{"formula": "Ag2CaCl6Sn", "sg": "#146", "xc": "r²SCAN", "cell volume per atom [Å^3/atom]": 27}
{"formula": "ScTi7", "sg": "#187", "xc": "PET-OMAD-S (machine-learned potential)", "transverse wave speed cT in a polycrystalline solid [km/s]": 2.904, "θD^el [K]": 374.4}
{"formula": "AgHfPtZn", "sg": "#119", "case": "in the unit cell of HfRhPtZn", "xc": "HISS+SOC", "theoretical energy band gap [eV]": 0.0}
{"formula": "AsNaZn", "sg": "#187", "xc": "PBEsol+D3(BJ)", "ΔHf [eV per atom]": -0.3}
{"formula": "ordered MgS0.5Te0.5", "sg": "#160", "xc": "B3LYP", "theoretical energy band gap [eV]": 2.8}
{"formula": "CsF5Pb2", "sg": "#139", "case": "ε_[100] = -1.6%, uniaxial", "xc": "r²SCAN+rVV10+SOC", "strain energy [meV/atom]": 1.131, "applied uniaxial stress (σ > 0 for tension) [GPa]": -1.212}
{"formula": "Sc2TaPt3", "sg": "Immm", "xc": "HSE", "remark": "without LO-TO splitting", "highest phonon wavenumber at q = 0 (without LO–TO splitting) [cm⁻¹]": 236}
{"formula": "Na2ZnSnSeS3", "sg": "Cm", "xc": "HSE", "theoretical direct band gap [eV]": 2.206}
{"formula": "CdInPSe", "sg": "#160", "xc": "GGA-PBEsol", "highest Γ-point phonon frequency of the simulation cell [cm⁻¹]": 333.3}
{"formula": "L12 Fe3Pt", "measured": "saturation moment per atom 2.2 μB (Cu3Au (L1_2) type, ordered, extrapolated to 0 K, magnetization)", "xc": "WC", "magnetization M [μ_B/atom]": 2.1}
{"formula": "AgAuBaF6", "sg": "#5", "case": "+4.5% [001]/[010] shear strain", "xc": "HSE", "softest optical mode frequency at q = 0 (negative if unstable) [cm⁻¹]": 34.89}
{"formula": "NbNiCuIn", "sg": "F-43m", "xc": "HSEsol", "softest optical mode frequency at q = 0 (negative if unstable) [cm⁻¹]": 144.7}
{"formula": "BCo", "sg": "#62", "case": "+0.8% (001) biaxial strain", "measured": "unstrained BCo (Pnma): volume 7.86 Å³/atom (diffraction)", "xc": "rev-vdW-DF2", "cell volume per atom [Å^3/atom]": 8}
{"formula": "In2SSn", "sg": "#122", "case": "-0.75% (001) biaxial strain", "xc": "LDA", "strain energy [meV/atom]": 0.623, "average of the two in-plane principal stresses (tension taken as positive) [GPa]": -0.397}
{"formula": "CN3Ti2V2", "sg": "#65", "xc": "optPBE-vdW", "ΔHf [eV per atom]": -1.3}
{"formula": "A15 SbTa3", "xc": "OFR2", "ΔHf [eV per atom]": -0.1}